Calculated properties

TiNi₆Ga in P4/mmm
functional: MACE-MPA-0 (machine-learned potential)
cell volume per atom: 11.6 Å3/atom

TaAu₅ in P4/mmm, +0.75% axial strain in the [100] direction
functional: r²SCAN
cell volume per atom: 17.5 Å3/atom

MnB₄ in Pnnm
functional: GGA-PBEsol
cell volume per atom: 7.1 Å3/atom
measured: MnB4 (C2/m): volume 7.33 Å³/atom (diffraction)

Si₃CSe₈ in C2
functional: vdW-DF2
cell volume per atom: 31.5 Å3/atom

Ni₅Co₂Sn in I4/mmm, at 2.5 GPa
functional: HSE03
remark: doubtful
cell volume per atom: 11.9 Å3/atom

Cu₄Al₃ in C2/m
functional: GGA-PBEsol
cell volume per atom: 12.8 Å3/atom

Ruddlesden-Popper Sr2SnO4 in I4/mmm, at 3 GPa
functional: GGA-PBEsol
cell volume per atom: 14.5 Å3/atom

CdAl₄P₄Se in R3m
functional: PET-OMat-S (machine-learned potential)
cell volume per atom: 22.3 Å3/atom

LiNbO3-type ZnSnO3 in R3c, +1.5% biaxial strain in the (11-20) plane
functional: PET-OMat-S (machine-learned potential)
cell volume per atom: 12.0 Å3/atom

CaTe2O5 in C2/c
functional: MS1
cell volume per atom: 17.0 Å3/atom
measured: CaTe2O5 (P21/c): volume 16.87 Å³/atom (293 K, diffraction)

MoRh₈ in I4/mmm, (001)-plane biaxial strain: -1%
functional: GGA-PBEsol
cell volume per atom: 13.6 Å3/atom

CoAu₃Ni₃ in Imm2
functional: GGA-PBEsol
cell volume per atom: 13.3 Å3/atom

Mo₅Ru₃Ni₂ in Cm, at 10 GPa
functional: HSE
cell volume per atom: 13.3 Å3/atom

O1-NiO₂
functional: LDA
remark: doubtful: it relaxed to a cell whose proportions differ from the given one's by over 8%
cell volume per atom: 9.0 Å3/atom

Ti5VAlC3 in R3m, +0.5% uniaxial strain along [0001]
functional: PET-OMat-S (machine-learned potential)
cell volume per atom: 13.1 Å3/atom

Rb₂TeSeS₄ in P1, +1.2% axial strain in the [001] direction
functional: r2SCAN+D3(BJ)-ATM
cell volume per atom: 30.9 Å3/atom

CdSbS₂Cl in C2/m
functional: SOGGA
cell volume per atom: 22.7 Å3/atom
measured: CdSbS2Cl (Pnma): volume 23.80 Å³/atom (293 K, diffraction)

HgS in P3m1
functional: GGA-PBEsol
cell volume per atom: 25.4 Å3/atom
measured: HgS (F-43m): volume 25.05 Å³/atom (diffraction)

NbVRu₃Si₂ in R3m, (0001)-plane biaxial strain: +3%
functional: GGA-PBEsol
cell volume per atom: 14.8 Å3/atom

SnGe3Se3Te in Amm2, -1% biaxial strain in the (100) plane
functional: GGA-PBEsol
cell volume per atom: 23.7 Å3/atom

LaY₂Al₃O₉ in Cm
functional: r²SCAN
cell volume per atom: 12.2 Å3/atom

YPd₄Cu₂Si in R3̄m, (0001)-plane biaxial strain: -0.75%
functional: r²SCAN
cell volume per atom: 15.1 Å3/atom

CoAgSn₂ in P3̄m1
functional: GGA-PBEsol
cell volume per atom: 19.1 Å3/atom

CoNi5Te8 in F-43m
functional: GGA-PBEsol
cell volume per atom: 20.8 Å3/atom

ZrSiO₄ in Cmmm
functional: CHGNet 0.3.0 (machine-learned potential)
cell volume per atom: 10.5 Å3/atom
measured: ZrSiO4 (I41/amd): volume 10.99 Å³/atom (diffraction)

Sr₃HfTiO₇ in I4mm, (110)-plane biaxial strain: +1.5%
functional: GGA-PBEsol
cell volume per atom: 14.0 Å3/atom

Cr₈Ir in I4/mmm, +3% axial strain in the [001] direction
functional: GGA-PBEsol
cell volume per atom: 11.7 Å3/atom

Ba₂RhPdSn₄ in Amm2, at 6 GPa
functional: GGA-PBEsol
cell volume per atom: 24.0 Å3/atom

SnTiH₆ in Fm3̄m
functional: r²SCAN
cell volume per atom: 13.0 Å3/atom

Sc₂Cu₂Ga in P4/mbm, +2.4% axial strain in the [110] direction
functional: GGA-PBEsol
cell volume per atom: 16.6 Å3/atom

SrPtAu₄ in P6̄m2
functional: TM
cell volume per atom: 20.3 Å3/atom

Chevrel-phase Mo₃S₄
functional: non-SCC DFTB+LJ (tight binding)
remark: doubtful: it relaxed to a cell whose proportions differ from the given one's by over 8%
cell volume per atom: 21.6 Å3/atom
measured: volume 18.99 Å³/atom (diffraction)